DFT results

We ran DFT (LDA) on CaGa2Se4 (I-4) and found that its lowest zone-centre optic mode frequency (negative when imaginary) is 74.74 cm^-1.
When trigonal Te (P3221) (-1.5% biaxial strain in the (0001) plane) is calculated with PET-OMat-S+D3(BJ) (machine-learned potential), the lowest zone-centre optic mode frequency (negative when imaginary) is 79.73 cm^-1.
When hafnium zirconium oxide (HfZr2O6) (#5) (-1% [001] uniaxial strain) is calculated with DFT-PBE, the E(ε) − E(0) is 0.285 meV atom⁻¹ and the axial stress under uniaxial loading (tensile positive) is -0.332 GPa.
We ran DFT-r2SCAN on a sheet of Sb2OS2 (antimony oxysulfide) (+1.2% in-plane uniaxial strain perpendicular to the shortest lattice vector) and found that its resulting in-plane strain in the transverse direction is -0.173 %.
When AlGa3Sb4 (P-43m) (-2.4% uniaxial strain along [111]) is calculated with DFT-PBE, the E(ε) − E(0) is 4.754 meV atom⁻¹ and the axial stress under uniaxial loading (tensile positive) is -2.084 GPa.
We ran DFT-PBEsol on LaLuO3 (P-3m1) (remark: doubtful) and found that its CBM effective mass is 1.10 m₀.
When B2 cesium iodide (under 4 GPa) is calculated with SCAN (remark: doubtful), the harmonic average of the effective mass of holes over crystal directions is 0.733 m₀.
We ran DFT-PBEsol on rock-salt SnTe (Fm-3m) (+2% biaxial strain in the (001) plane) and found that its lowest zone-centre optic mode frequency (negative when imaginary) is -31.74 cm^-1.
When a sheet of CuTe2I is calculated with DFT-HSE06, the calculated lowest direct bandgap is 2.064 eV.
When magnesium zinc selenide (MgZn2Se3) (#156) is calculated with MACE-MPA-0 (machine-learned potential), the c44 is 18.35 GPa, the Hill-averaged Poisson ratio is 0.316, the aggregate compressional wave velocity VP is 4.352 km s⁻¹, the transverse acoustic velocity vT in polycrystalline form is 2.259 km s⁻¹ and the Debye temperature derived from elastic moduli is 257.9 K.
When ordered TiSi0.5Ge0.5O4 (#44) ((001)-plane biaxial strain: -3%, cell clamped out of plane) is calculated with mBJ, the calculated lowest direct bandgap is 3.030 eV.
When ordered Ge0.5Si0.5O2 (#65) is calculated with CHGNet 0.3.0 (machine-learned potential), the cell volume per atom is 8.9 Å³/atom.
When face-centered cubic lithium metal is calculated with DFT-PBE, the cell volume per atom is 20.2 Å³/atom. Experimentally, it has a volume of 21.35 Å³/atom (diffraction).
We ran DFT-PBEsol on zirconium ruthenium nitride (ZrRuN2) (#123) and found that its formation enthalpy is -0.67 eV atom⁻¹.
When lithium thallium indium fluoride (LiTl2InF6) (#225) (+2% [001] uniaxial strain) is calculated with PET-OMAD-S (machine-learned potential), the cell volume per atom is 14.8 Å³/atom.
We ran MACE-MPA-0 (machine-learned potential) on ordered Na0.5Li0.5NbO3 (#155) and found that its lowest zone-centre optic mode frequency (negative when imaginary) is -204.0 cm^-1.
We ran DFT-PBE on lead niobium oxide (Pb4Nb2O9) (#164) (under 4 GPa) and found that its cell volume per atom is 15.7 Å³/atom.
We ran HSE06@PBE on CSiO4 (R-3m) and found that its calculated bandgap energy is 7.43 eV.
We ran DFT (LDA) on ordered W0.5Mo0.5SSe (#6) (+1.5% [100] uniaxial strain) and found that its calculated lowest direct bandgap is 1.417 eV. Experimentally, W0.5Mo0.5SSe (alloy, P63/mmc) has an optical gap of 1.74 eV (nanostructure, UV-Vis absorbance).
When cadmium manganese selenide (CdMnSe2) (#6) ((100) in-plane biaxial strain of +1%) is calculated with DFT-r2SCAN, the longest center-to-vertex distance in the Cd coordination polyhedron is 2.670 Å and the perpendicular strain ε⊥ along the (100) normal is -0.900 %.
We ran mBJ on thallium lead tin fluoride (Tl2PbSnF6) (#123) and found that its harmonic average of the effective mass of holes over crystal directions is 0.342 m₀.
We ran PET-OMAD-S+D3(BJ) (machine-learned potential) on In2Al2SbPAs2 (P1) (P1 order with 67% unlike pairs) and found that its modulus of rigidity (Hill average) is 28.28 GPa, its Young's modulus (Voigt–Reuss–Hill average) is 73.69 GPa, its frequency of the highest optical mode at Γ in the computed cell is 412.8 cm^-1, its relative energy vs. Pm ordering is -0.709 meV atom⁻¹, its Hill-averaged Poisson ratio is 0.303 and its Vickers hardness HV from an empirical formula is 4.270 GPa.
We ran SevenNet-0 (machine-learned potential) on strontium titanium niobium oxide (Sr2TiNbO6) (#123) and found that its modulus of rigidity (Hill average) is 79.07 GPa, its Young's modulus (Voigt–Reuss–Hill average) is 204.6 GPa, its c11 is 302.4 GPa, its c12 is 97.50 GPa, its c13 is 99.54 GPa and its c33 is 287.8 GPa.
We ran DFT-PBE on TbV3Ga2 intermetallic (#189) and found that its formation enthalpy is -0.10 eV atom⁻¹.